DFT results

* Ca2Si2S3Te3 [C2/m]: rev-vdW-DF2 density 4.165 g/cm³, mean distance to the nearest neighbour 2.544 Å, lattice constant a 16.93 Å, lattice constant b 3.923 Å, lattice constant c 8.150 Å, β of the conventional cell 115.0 °
* ordered MgS$_{0.5}$Se$_{0.25}$Te$_{0.25}$ [R3m]: GGA-PBE density 2.874 g/cm³, mean distance to the nearest neighbour 2.534 Å, lattice constant a 4.211 Å, lattice constant c 41.54 Å, mean distance from the Mg site to its 4 nearest neighbours 2.590 Å
* IrRhAl6 [P-6m2]: r²SCAN density 6.657 g/cm³, mean distance to the nearest neighbour 2.667 Å, lattice constant a 5.400 Å, lattice constant c 4.514 Å, mean distance from the Al site to its 12 nearest neighbours 2.724 Å
* Hf$_2$Ni [I4/mcm]: GGA-PBEsol density 13.39 g/cm³, mean distance to the nearest neighbour 2.653 Å, lattice constant a 6.334 Å, lattice constant c 5.141 Å, mean distance from the Hf site to its 15 nearest neighbours 3.088 Å [experiment: a = 6.405, c = 5.252 Å (diffraction)]
* Au$_2$HgSnSe$_4$ [I$\bar{4}$2m]: GGA-PBEsol density 7.843 g/cm³, mean distance to the nearest neighbour 2.585 Å, lattice constant a 6.058 Å, lattice constant c 11.87 Å, mean distance from the Au site to its 4 nearest neighbours 2.562 Å
* Al$_3$As$_2$Sb [Imm2]: GGA-PBE density 3.807 g/cm³, mean distance to the nearest neighbour 2.515 Å, lattice constant a 4.173 Å, lattice constant b 12.51 Å, lattice constant c 5.892 Å, mean distance from the Al site to its 4 nearest neighbours 2.556 Å
* In$_2$GeSiO$_7$ [C2/m], C2/m atomic arrangement with 100% mixed pairs: r²SCAN density 5.343 g/cm³, mean distance to the nearest neighbour 1.762 Å, lattice constant a 10.49 Å, lattice constant b 8.756 Å, lattice constant c 6.655 Å, β of the conventional cell 115.9 °
* manganese dioxide [Fd$\bar{3}$m], ε$_{biax}$ = -1.5% in the (001) plane: GGA-PBEsol density 4.554 g/cm³, mean distance to the nearest neighbour 1.891 Å, shortest distance from Mn to its first shell of neighbours 1.891 Å, longest distance from Mn to its first shell of neighbours 1.903 Å, strain normal to the (001) plane 1.331 % [experiment: unstrained MnO2 (pyrolusite, P42/mnm): density = 5 g/cm³ (specific gravity)]